{"compound": "anatase (titania)", "system": "+2.4% uniaxial strain along [001], other dimensions held", "method": "GGA-PBEsol", "remark": "without LO-TO splitting", "ω_max(Γ) [1/cm]": 609, "observed": "unstrained TiO2 (anatase, I41/amd): highest zone-centre phonon = 639 cm⁻¹ (powder, Raman)"}